Calculated properties

| crystal | space group | system | theory | remark | result | lab value |
|---|---|---|---|---|---|---|
| 3C-SiC | F-43m | - | PET-OMat-S (machine-learned potential) | - | relative total energy (R3m phase taken as zero) -4.63 meV atom⁻¹ | - |
| MgZnO2 | P-4m2 | -2.4% biaxial strain in the (110) plane, other dimensions held | DFT-PBE | - | hole eff. mass (directional harmonic avg.) 0.836 m0; energy relative to the unstrained structure 12.62 meV atom⁻¹; mean in-plane normal stress in the tension-positive convention -6.912 GPa | - |
| CuFeSe2 | R-3m | started as C2/m | DFT-PBEsol | - | density ρ 7.276 g/cc; mean nearest-neighbour distance 2.504 Å; cell parameter a 3.421 Å; c 18.73 Å; shortest Cu–X distance (X any atom) 2.546 Å | CuFeSe2 (eskebornite, Pm-3m): density 5.44 g/cm³ (calculated from X-ray cell) |
| ZrTiSi2 | Pmmm | at 4 GPa | PET-OMat-S (machine-learned potential) | - | atomic volume 15.9 Å^3/atom | - |
| Mg2Ag3In3 | P-6m2 | +2.4% biaxial strain in the (0001) plane, other dimensions held | DFT-PBE | - | N(E) within ~0.2 eV of EF 0.308 states/eV per atom; energy relative to the unstrained structure 7.065 meV atom⁻¹; mean in-plane normal stress in the tension-positive convention 2.371 GPa | - |
| EuH2 | Fm-3m | - | PET-OMat-S (machine-learned potential) | - | atomic volume 14.9 Å^3/atom | EuH2 (Pnma): volume 14.20 Å³/atom (diffraction) |
| Cu2CdSnO4 | C2/m | +2% biaxial strain in the (001) plane | MACE-MPA-0+D3(BJ) (machine-learned potential) | - | atomic volume 14.6 Å^3/atom | - |
| Ba2CaOsO6 | Fm-3m | - | DFT (LDA) | - | calculated band gap 0.00 eV | - |
| ZrTiSi4 | F222 | - | DFT-PBE | - | N(E) within ~0.2 eV of EF 0.358 states/eV per atom | - |
| Ti2NbVO8 | Cmm2 | - | DFT-PBE | - | cell parameter a 6.588 Å; b lattice parameter 6.643 Å; c 5.989 Å; density ρ 4.657 g/cc; mean nearest-neighbour distance 1.950 Å; shortest O nearest-neighbour distance 1.929 Å | - |
| Ga2SbAs | P3m1 | +3% biaxial strain in the (0001) plane | DFT-PBE | - | εzz (z normal to the (0001) plane) -1.289 % | - |
| PbSi4C4Sn | Imm2 | - | PBE+D3(BJ) | - | N(E) within ~0.2 eV of EF 0.170 states/eV per atom | - |
| ZrTiO4 | I-4m2 | - | MS2 | - | calculated band gap 2.68 eV | ZrTiO4 (alloy, Pbcn): band gap 3.65 eV (diffuse reflectance at room temperature) |
| quartz-type BPO4 | - | - | BLYP+D3 | - | calculated band gap 7.42 eV | - |
| Nb2CuAl | Pmmm | +1% biaxial strain in the (001) plane, other dimensions held | BLYP | doubtful | mean Fermi velocity ⟨vF⟩ 3.368 10⁵ m/s | - |
| TaVO5 | Cm | +4.5% uniaxial strain along [100], other dimensions held | DFT-PBEsol | doubtful | me* 4.41 m0 | - |
| SiO2 | P6322 | +1.2% biaxial strain in the (10-10) plane | non-SCC DFTB (tight binding) | - | energy relative to the unstrained structure 2.506 meV atom⁻¹; mean in-plane normal stress in the tension-positive convention 2.253 GPa | - |
| Sr2TiRuO6 | P4/mmm | - | MS2 | - | N(E) within ~0.2 eV of EF 0.382 states/eV per atom | - |
| Cs2Zn3N2O | P6/mmm | - | DFT (LDA) | - | density ρ 3.903 g/cc; mean nearest-neighbour distance 2.376 Å; cell parameter a 6.096 Å; c 6.688 Å; average O-site bond length (6 nearest neighbors) 3.520 Å | - |
| In2TeS | R-3m | - | DFT (LDA) | - | N(E) within ~0.2 eV of EF 0.507 states/eV per atom; mean Fermi velocity ⟨vF⟩ 7.114 10⁵ m/s | - |
| Ag | - | - | rVV10 | - | bulk modulus B0 93 GPa | bulk modulus 100.7 GPa (300 K) |
| LiP2VSe6 | C2 | - | rev-vdW-DF2 | - | atomic volume 22.6 Å^3/atom | - |
| K2PbO3 | Cmcm | - | DFT-PBE | - | me* 0.48 m0 | - |
| Ga3AlSb2As2 | P-4m2 | - | DFT-PBEsol | - | isotropic shear modulus μ (Hill approximation) 34.35 GPa; aggregate Young's modulus Y (VRH) 86.33 GPa; elastic constant C11 111.0 GPa; elastic constant C12 22.65 GPa; elastic constant C13 43.17 GPa | - |